Calculated properties

compound; symmetry; case; method; remark; E_vac − E_CBM [eV]; experiment
NiRuSrO6(11-20) slab; P312, #149; slab thickness = 7.5 Å; hybrid DFT (HSE06); doubtful: this k-mesh is coarse for a metal; 6.2; -
iridium(IV) fluoride(010) slab; Fdd2, #43; slab thickness = 11.9 Å; DFT (r2SCAN); -; 7.2; -
ZnGaAsS; R3m; (11-20) surface, 13.7 Å film; hybrid DFT (HSE06); -; 3.5; -
NiMn2O8; -; Fe_Mn in a sheet, substitution level 1/6; DFT-PBEsol; doubtful; 7.4; -
Sb2Se3; P21/m; (010) surface, 4.0 Å film; DFT (LDA); -; 4.0; Sb2Se3 (Pnma): electron affinity = 4.15 eV
strontium titanium trioxide(10-11) slab; R-3, #148; slab thickness = 17.8 Å; DFT-PBEsol; -; 1.0; SrTiO3 (perovskite, Pm-3m): electron affinity = 4.1 eV (single crystal)
ordered In0.5Ga0.5Sb(110) slab; I-42d, #122; slab thickness = 13.4 Å; MS-PBEl; -; 3.9; -
SnGe4Si(100) slab; I-4m2, #119; 4.1-Å-thick slab passivated with hydrogen; DFT-PBEsol; -; 3.3; -
Lu2Ba3O6(101) slab; I4/mmm, #139; slab thickness = 8.4 Å; WC; -; 0.9; -
dipotassium trisulfide(100) slab; Cmc21, #36; slab thickness = 10.8 Å; DFT-PBEsol; -; 3.4; -
La2ScInO6; P21/c; (010) surface, 5.7 Å film; r²SCAN+D3(BJ)-ATM; doubtful; 1.8; -
Ge6SnTe8; R-3, #148; 2D form, 2L; N12; -; 4.6; -
ZrTeSe4; C2/m; sheet, 1 layer; HSE06+D3; -; 4.5; -
CdClI; P21/m; sheet, 2 layers; HISS; -; 3.3; -
Zn2CdS3(10-10) slab; P31m, #157; slab thickness = 17.5 Å; DFT-PBEsol; -; 4.0; -
InHg2CsSe4(100) slab; I222, #23; slab thickness = 13.7 Å; hybrid DFT (HSE06); -; 3.3; -
gadolinium oxide chloride(100) slab; P4/nmm, #129; slab thickness = 3.9 Å; HSE03; -; 1.9; -
VAg2BaS4(010) slab; I222, #23; slab thickness = 7.0 Å; hybrid DFT (HSE06); doubtful; 4.1; -
ordered AlP0.5As0.5; -; thin (110)-oriented layer, slab thickness of about 8 Å; DFT (r2SCAN); -; 4.2; -
ordered In0.75Ga0.25Se0.75S0.25; -; Se_S^0 in a sheet, 32 atoms/cell; DFT-PBEsol; doubtful; 4.4; -
BaZnP; C2/m; (010) surface, 12.5 Å film; DFT-PBEsol; -; 2.7; -
HgTl2Br4(001) slab; C2/m, #12; slab thickness = 22.2 Å; hybrid DFT (HSE06); -; 3.4; -
HfBa2S2Se2(100) slab; I4/mmm, #139; slab thickness = 12.3 Å; DFT (LDA); -; 3.9; -
ErH3O3(0001) slab; P63/m, #176; slab thickness = 7.0 Å; DFT-PBEsol; not the ground state; 3.9; -
ordered ZnSn0.5Si0.5As2(100) slab; I-42m, #121; slab thickness = 14.2 Å; hybrid DFT (HSE06); -; 4.7; -
indium(II) sulfide; R-3m, #166; 2D form, 2L; DFT (LDA); -; 5.1; -
TlKSe3(110) slab; Cmc21, #36; slab thickness = 6.0 Å; TASK; -; 2.0; -
AuSrP(001) slab; P213, #198; slab thickness = 13.1 Å; hybrid DFT (HSE06); -; 3.4; -
PbGeI4; C2/m; sheet, 4 layers; hybrid DFT (HSE06); -; 3.7; -
IrSbS(010) slab; Pca21, #29; slab thickness = 18.1 Å; SCAN+rVV10; -; 4.7; -
ordered Ga0.6Al0.4P0.8Sb0.2(010) slab; Imm2, #44; slab thickness = 7.9 Å; DFT-PBEsol; -; 4.3; -
CdHg2Se2Te; Cmc21; (110) surface, 6.6 Å film; DFT (r2SCAN); -; 4.1; -